DFT results

Ge, doped with 10^15.5 cm⁻³ Ga and 10^16 cm⁻³ Sb, grown at 900 °C with 10^−1 bar of hydrogen, annealed at 300 °C / VASP (PBEsol with hybrid band edges) / log10 of the holes per cm³ 11.28 / acceptor level 0.00817 eV / log10 of the compensating charge per cm³ 16 / supersaturation -0.863 eV
orthorhombic Ba2CdAs2 (Ibam) / HSE06 hybrid DFT / calculated band gap 1.26 eV
thenardite-type silver(I) sulfate / HSE06 hybrid DFT / calculated band gap 3.02 eV; vs lab value: band gap 3.86 eV (orthorhombic, powder, 300 K, UV-vis-NIR diffuse reflectance)
NiSi2 on Si, type B, 1/3 As in plane 0, doped to 3 × 10²⁰ cm⁻³ / our DFT code (r2SCAN) / electron barrier 0.306 eV / Fermi level's depth in the slab's own bands 0.00 eV / log10 of the p-type contact resistivity -8.60 Ω cm²